Calculated properties

Q: What does r²SCANh give for InGaB2P4 (P1)?
A: The calculated band-gap energy is 1.01 eV.

Q: What does r2SCAN meta-GGA give for NbMo5 (C2/m)?
A: The cell parameter a is 7.770 Å, the b-axis length is 4.489 Å, the cell parameter along the c axis is 5.493 Å, the calculated density is 9.927 g/cm^3, the mean nearest-neighbor separation is 2.735 Å and the average bond length from Nb to its 8 closest atoms is 2.752 Å.

Task: estimate the r2SCAN meta-GGA result for SrCuRhSb2 (P4/nmm).
Answer: formation energy per atom -0.67 eV per atom

Task: estimate the PET-OMat-S+D3(BJ) (machine-learned potential) result for In3Ga5Se4S4 (Pm).
Answer: bulk modulus 31 GPa

Q: What does HSE06 hybrid DFT give for the (101) surface of Nb2Si (I4/mcm) (3.9 Å film)?
A: The electronic DOS in a window of about ±0.2 eV centered on the Fermi energy is 0.640 states/eV per atom.

Task: estimate the HSE06 hybrid DFT result for Zr3In (P63/mmc).
Answer: calculated band-gap energy 0.00 eV

Q: What does HSE06 hybrid DFT give for Hf_{Sc}^0 (site 2 of 4) in MgSc6HfO12 (C2) (40-atom cell, μi = μi(pure element)) (remark: doubtful: two programs disagree under PBEsol)?
A: The ΔEf is 1.67 eV.

Task: estimate the HISS result for CoNi4(100) surface (I4/m) (8.2 Å thick film) (remark: doubtful: the cells may be in different spin or electronic states, so their differences needn't come from the stated change).
Answer: electronic DOS in a window of about ±0.2 eV centered on the Fermi energy 0.221 states/eV per atom, spin polarization ratio near the Fermi energy 3.62 % and highest spin moment of any atom 2.486 μB

Q: What does SevenNet-l3i5 (machine-learned potential) give for the (100) surface of Ca2Cu3O5 (Cmmm) (5.8 Å film)?
A: The surface energy σ is 0.97 J/m^2.

Q: What does HSE06 hybrid DFT give for Pb_{Sn} (site 3 of 3) in Sn3Ge4Te7 (Cm) (1 of 12 replaced) (remark: doubtful: the cells may differ in a second way, such as a distortion that only some of them made, so their differences needn't come from the stated change)?
A: The calculated width of the largest electronic gap close to EF is 0.551 eV and the calculated highest occupied to lowest unoccupied eigenvalue gap is 0.551 eV.

Q: What does HSE06 hybrid DFT give for La2Ni2Zn (Immm)?
A: The calculated band-gap energy is 0.00 eV.

Q: What does PBEsol+DMFT give for Cd_{Ni} in Ba3Ni2O6 (I4/mmm) (1 of 8 replaced)?
A: The largest local d moment surviving at long times in the paramagnet is 1.181 μB and the maximum instantaneous local moment of a d shell is 1.568 μB.

Task: estimate the rVV10+SOC result for MnAsSe4 (C2/m).
Answer: electronic DOS in a window of about ±0.2 eV centered on the Fermi energy 0.366 states/eV per atom, highest spin moment of any atom 2.768 μB and largest absolute orbital contribution to an atom's magnetic moment 0.037 μB

Task: estimate the DFT-LDA result for the (100) surface of Ga3AlP3As (Pmm2) (9.7 Å film).
Answer: valence band maximum below the vacuum level 5.47 eV

Task: estimate the HSE06 hybrid DFT result for Mg5Cd3S8 (P-4).
Answer: calculated width of the largest electronic gap close to EF 3.517 eV and calculated highest occupied to lowest unoccupied eigenvalue gap 3.517 eV

Q: What does HSE06 hybrid DFT give for rutile molybdenum(IV) oxide?
A: The electronic DOS in a window of about ±0.2 eV centered on the Fermi energy is 0.081 states/eV per atom, the spin polarization ratio near the Fermi energy is 100 % and the highest spin moment of any atom is 1.378 μB.

Q: What does HSE06 hybrid DFT give for Si_{Pt} (4-fold site) in Pd3Pt2NiGe3 (Pm) (1 of 8 replaced)?
A: The electronic DOS in a window of about ±0.4 eV centered on the Fermi energy is 0.196 states/eV per atom.

Q: What does HSE06 hybrid DFT give for Ti4Ta2C5 (C2/m)?
A: The calculated band-gap energy is 0.00 eV.

Q: What does HISS give for a (001) slab of CaV2O6 (calcium metavanadate) (C2/c) (8.3 Å thick film)?
A: The calculated band-gap energy is 5.00 eV.

Q: What does HSE06 hybrid DFT give for the (100) surface of Pd8SnAs2 (P-1) (13.4 Å film)?
A: The electronic DOS in a window of about ±0.2 eV centered on the Fermi energy is 0.316 states/eV per atom.

Task: estimate the DFT-LDA result for Se_{Te}^0 (3-fold site) in a sheet of Te2Se (48-atom simulation cell, Se-rich chemical potentials) (remark: doubtful: it includes the strain energy of another functional's geometry).
Answer: ΔEf 0.09 eV

Q: What does DFT (PBEsol) give for Ge_{Al} in CrFe2AlB4 (Pmmm) (1 of 4 replaced)?
A: The energy of substitution is 1.57 eV.

Q: What does r2SCAN meta-GGA give for InP (P63/mmc)?
A: The atomic volume is 21.1 Å3/atom.
As measured, InP (F-43m) has a volume of 25.41 Å³/atom (diffraction).

Q: What does DFT (PBEsol) give for ZrTa2Al4 (I4/mmm) (remark: without LO-TO splitting)?
A: The highest-frequency Γ mode without LO–TO splitting is 428 1/cm.